* AlBN$_{2}$ (space group P3m1), at 5 GPa: DFT (PBEsol) (remark: without LO-TO splitting) highest phonon wavenumber at q = 0 (without LO–TO splitting) 1036 1/cm
* TlGaSSe (space group C2/m), +3% uniaxial strain along [100], other dimensions held: rVV10 (remark: without LO-TO splitting) highest phonon wavenumber at q = 0 (without LO–TO splitting) 265 1/cm
* IrPdO$_{4}$ (space group Cmmm), +0.75% biaxial strain in the (001) plane: DFT (PBEsol) (remark: without LO-TO splitting) highest phonon wavenumber at q = 0 (without LO–TO splitting) 707 1/cm
* ZrGeO$_{4}$ (space group Cmmm), at 2 GPa: DFT (PBEsol) (remark: without LO-TO splitting) highest phonon wavenumber at q = 0 (without LO–TO splitting) 792 1/cm; vs experiment: ZrGeO4 (I41/a) at ambient pressure: highest zone-centre phonon 802 cm⁻¹ (powder, Raman spectroscopy)